MACE-MPA-0 (machine-learned potential) run on Ca4PCl5 (space group C2/m, monoclinic) finished: volume = 28.8 Å³/atom
PET-OMat-S (machine-learned potential) run on Al3B3As4Sb2 (space group P3m1, trigonal) finished: formation energy = 0.12 eV/atom
GW (G0W0 from r²SCAN) run on Y2Sc2AlN5 (space group R3m), -2% uniaxial strain along [1-100] finished: theoretical smallest direct gap = 1.681 eV
GW (G0W0 from r²SCAN) run on ordered Ga0.25Al0.75N (space group P-4m2, tetragonal), -1% (100) biaxial strain finished: theoretical band gap = 4.71 eV [experimental value: Ga0.25Al0.75N (alloy, P63mc): band gap = 5.2 eV (film, doped, 295 K, photoluminescence)]
r²SCAN+D3(BJ) run on LiSeO3F (space group C2/m), on the lattice of LiSO3F finished: lowest optical phonon at the zone centre (negative if imaginary) = 45.86 cm⁻¹
PET-OMAD-S (machine-learned potential) run on Nb4SiC2P (space group P-6m2, hexagonal) finished: elastic constant C44 = 180.8 GPa, Poisson's ratio (Hill average) = 0.261, longitudinal speed of sound in a polycrystal = 7.250 km/s, transverse speed of sound in a polycrystal = 4.122 km/s, elastic Debye temperature = 572.3 K
r²SCAN run on Zr2Al3 (space group P4/m, tetragonal) finished: volume = 18.6 Å³/atom
r²SCAN run on AlB2N3 (space group Imm2, orthorhombic), -1% (010) biaxial strain finished: longest distance from N to its first shell of neighbours = 1.622 Å, strain normal to the (010) plane = 0.428 %
HSE run on Ti3ZnAl2 (space group P4/mmm, tetragonal) finished: volume = 15.8 Å³/atom
HSE run on BaPtAlSn2 (space group Imm2, orthorhombic) finished: theoretical band gap = 0.00 eV
GGA-PBEsol run on SrNiSn2Si (space group I4mm, tetragonal) (remark: without LO-TO splitting) finished: highest zone-center phonon = 349 cm-1
GGA-PBEsol run on TaNbInC (space group P-6m2, hexagonal) (remark: without LO-TO splitting) finished: highest zone-center phonon = 667 cm-1
GGA-PBEsol run on BaSrCaWO6 (space group F-43m) finished: volume = 14.3 Å³/atom
MEAM (force field) run on V3Ni2 (space group I4/mmm, tetragonal), +2% axial strain along [001] at fixed cross-section finished: energy relative to the unstrained cell = 5.353 meV/atom, uniaxial stress, positive in tension = 6.662 GPa
HSE run on CuBC4N4 (space group P-43m), -3% uniaxial strain along [001] finished: theoretical band gap = 4.77 eV
GGA-PBEsol run on Nb5Ga (space group P2/m, monoclinic) (remark: doubtful: it relaxed to a cell whose proportions differ from the given one's by over 8%) finished: density of states within about 0.2 eV of the Fermi level = 0.853 states/eV per atom, shear modulus (Hill average) = 56.20 GPa, Young's modulus (Hill average) = 152.5 GPa, Poisson's ratio (Hill average) = 0.357, longitudinal speed of sound in a polycrystal = 5.391 km/s, transverse speed of sound in a polycrystal = 2.544 km/s
GGA-PBEsol run on Rb3YBr6 (space group R-3, rhombohedral) finished: elastic constant C33 = 13.39 GPa, elastic constant C44 = 4.27 GPa, Poisson's ratio (Hill average) = 0.347, longitudinal speed of sound in a polycrystal = 2.258 km/s, transverse speed of sound in a polycrystal = 1.093 km/s, elastic Debye temperature = 106.8 K
PET-OMAD-S (machine-learned potential) run on SnHfSi2O8 (space group Cmmm) finished: bulk modulus = 244 GPa
r²SCAN run on GaAlB3N5 (space group R3m, rhombohedral), at 20 GPa finished: volume = 7.4 Å³/atom
HSE run on ordered In0.2Al0.8Sb0.2As0.8 (space group R3m, rhombohedral) finished: theoretical band gap = 1.35 eV
GGA-PBEsol run on In4Al3NP6 (space group R3m, rhombohedral), using the Ga4Al3NP6 cell parameters (remark: doubtful: the gap is so narrow that the bands may be crossed or inverted) finished: theoretical band gap = 0.02 eV
r²SCAN+rVV10 run on V3SnC2 (space group P63/mmc, hexagonal) finished: volume = 11.7 Å³/atom
r²SCAN run on PbZnSnS3 (space group P3m1, trigonal) (remark: doubtful: it includes the strain energy of another functional's geometry) finished: formation energy = -0.53 eV/atom
GGA-PBEsol run on BeZnSnSiAs4 (space group I-4, tetragonal) finished: electron effective mass = 0.27 m_e